Computed values

With PBEsol+D3(BJ), we obtain for the hexagonal KSr₂AsI₂ (112̄0) surface [P6̄m2, no. 187] (4.5 Å film) an E_vac − E_VBM of 3.1 eV.
Calculations on CsLiCl2 [P4/nmm] with PET-OMat-S (machine-learned potential) yield a formation enthalpy of -2.0 eV/atom.
With PW91, we obtain for a Zn substitutional on Co (Zn(Co)) in tetragonal CoNiAl₂ intermetallic [P4/mmm, no. 123] (1 in 8) a near-Fermi-level density of states (DOS, window half-width ≈ 0.4 eV) of 0.490 states/eV per atom, a spin polarization around the Fermi energy of -0.07 %, a total spin moment m_s of the cell of 2.205 μ_B and a maximum spin magnetic moment on a single atom of 0.453 μ_B.
With PBE, we obtain for Sb substituting for S in Cd4S3Se [P-43m] (1 in 12) a lattice parameter a of 6.043 Å, a mean dopant-site bond length (CN = 4) of 2.780 Å and a volumetric strain based on volume per atom of 2.051 %.
With PBE, we obtain for the monoclinic titanium orthosilicate (100) surface [C2/m, no. 12] (8.9 Å film) an electron affinity χ of 4.4 eV.
Calculations on the tetragonal titanium niobium oxide TiNbO₄ (100) surface [I4̄m2, no. 119] (3.9 Å film) with PBE yield a near-Fermi-level density of states (DOS, window half-width ≈ 0.2 eV) of 0.434 states/eV per atom.
With HSE06@PBE, we obtain for the rutile germanium dioxide (001) surface (7.2 Å film) a calculated electronic band gap of 2.3 eV. Measurements on bulk GeO2 (rutile, P42/mnm) find a band gap of 4.68 eV (10 K, optical absorption).
With PBE, we obtain for M-type LuTaO4 [C2/c] a minimum atomic pair distance r_min of 1.880 Å.